DFT results

Within AM05, CoP₂ (P2₁/c, monoclinic) is found to have a lattice parameter a of 5.460 Å, a b-axis lattice constant of 5.473 Å, a cell length c of 5.543 Å and a unit-cell angle β of 114.65 degrees. Experimentally, it has a = 5.55, b = 5.54, c = 5.61 Å (powder, on the paper's own axes).
Within B3LYP, MgTa₂O₆ (P4₂/mnm, tetragonal) is found to have a lattice parameter a of 4.758 Å and a cell length c of 9.246 Å. In experiments on it, a = 4.71, c = 9.2 Å (tetragonal, FeTa2O6 type).
Within revPBE, Cr₃Si (Pm3̄n, cubic) is found to have a lattice parameter a of 4.533 Å. When it is measured, a = 4.564 Å (A15, X-ray diffraction).
Within revPBE, β-GaS (remark: it relaxed far from the starting structure) is found to have a lattice parameter a of 3.663 Å and a cell length c of 20.670 Å. Experiment gives GaS (P63/mmc) a = 3.585 Å (GaS type).
Within hybrid DFT (HSE06), alpha-InCl (P213) is found to have a lattice parameter a of 12.569 Å. Experimentally, it has a = 12.37 Å (cubic).
orthorhombic LiInS₂ was studied in revPBE, where its lattice parameter a equals 7.063 Å, its b-axis lattice constant equals 8.266 Å and its cell length c equals 6.655 Å. Experiment gives it a = 6.887, b = 8.05, c = 6.474 Å (diffraction, on the paper's own axes).
Within LAK, AuCu3-type YbIn₃ is found to have a lattice parameter a of 4.701 Å. Experimentally, it has a = 4.616 Å (ordered Cu3Au type).
Within vdW-DF-cx, NdTe₂ (P4/nmm, tetragonal) is found to have a lattice parameter a of 4.449 Å and a cell length c of 9.073 Å. In the lab, it shows a = 4.413, c = 9.026 Å (diffraction).